Compound; Symmetry; Case; Functional; Remark; Result; experiment
Ho2AuIn3; P3m1, no. 156; -; r2SCAN; -; bulk modulus B0 75 GPa; -
AgMn6(P3O10)(P2O7)2; P21/m; -; r²SCAN+U; the magnetic order is undecided; total magnetic moment per atom 0.13 μB per atom; -
Ag13Zn2; P-1, no. 2; -; r2SCAN; -; "shear modulus G 20 GPa; modulus of elasticity in tension 56 GPa"; -
Co28Al14Si28S; P3, no. 143; without spin polarization; r2SCAN; -; formation energy per atom -0.41 eV/atom; -
Rh3BSb; P63/m, no. 176; (10-11)-oriented surface; r2SCAN; -; surface energy γ 1.58 J/m^2; -
LaSbS3; P212121, no. 19; -; DD-RSH-CAM with spin-orbit coupling; -; computed minimum direct energy gap less the fundamental gap with the dielectric-dependent range-separated hybrid DD-RSH-CAM 0.44 eV; -
K2LiNbO4; P21/c; (001) surface; r2SCAN; -; ionization potential (IP) 5.38 eV; -
LaZn3As3; Pnma, no. 62; -; HSE06; -; computed electronic band gap 0.44 eV; -
Bi2SeS2; R-3m; -; r²SCAN+rVV10; -; computed electronic band gap 1.06 eV; -
Sc3SbTe2; R-3m; (01-12) surface; PBEsol; -; work function Φ 3.90 eV; -
zirconium; Im-3m, no. 229; without spin polarization; r2SCAN; -; volume per atom 23.1 Å³ per atom; Zr (P63/mmc): volume 23.28 Å³/atom (diffraction)
LiNb2O4; Pnnm, no. 58; (010)-oriented surface; the study of adsorption in BEEF-vdW (on RPBE's structures); -; standard deviation of the hydrogen adsorption energy over the BEEF-vdW ensemble 0.14 eV; -